AlFe2B2 (space group Cmmm) | r2SCAN meta-GGA | bulk modulus K: 231 GPa [measured: bulk modulus = 162.4 GPa (298 K, mechanical resonance)]
AlMnRu2 (space group Fm-3m) | r2SCAN meta-GGA | bulk modulus K: 221 GPa
Zn4Co (space group I4/m) | r2SCAN meta-GGA | bulk modulus K: 121 GPa
CdMnAl4S8 (space group P-4) | r2SCAN+rVV10 | bulk modulus K: 46 GPa
ZnErRbSe3 (space group Cmcm) | r2SCAN meta-GGA | bulk modulus K: 28 GPa
ZnCa4O5 (space group I4) | r2SCAN meta-GGA | bulk modulus K: 117 GPa
Zr2BN (space group Cmcm) | r2SCAN meta-GGA | bulk modulus K: 210 GPa
FeNd3O6 (space group Cmc21) | r2SCAN meta-GGA | bulk modulus K: 136 GPa